DFT results

## Al2MgSbAsSe4 (P3m1)
vdW-DF3-opt2 results
mean atomic volume: 25 Å^3/atom

## Mg2CoIr5B2 (P4/mbm)
r²SCAN results
mean atomic volume: 13 Å^3/atom

## Al2Mn6NbTi3 (P3m1)
r²SCAN results
mean atomic volume: 15 Å^3/atom

## TiGeO4 (P2/c)
r²SCAN results
mean atomic volume: 10 Å^3/atom

## PdCr4 (I4/mmm)
r2SCAN+rVV10 results
mean atomic volume: 14 Å^3/atom

## Bi2SnTe5 (P4/mmm)
r2SCAN+rVV10 results
mean atomic volume: 31 Å^3/atom

## Ba2TaV3O3F18 (R32), no spin
HSE06 results
mean atomic volume: 44 Å^3/atom

## CaCl2 (Fm-3m)
r²SCAN results
mean atomic volume: 25 Å^3/atom
observed: CaCl2 (Pnnm): volume = 28.09 Å³/atom (diffraction)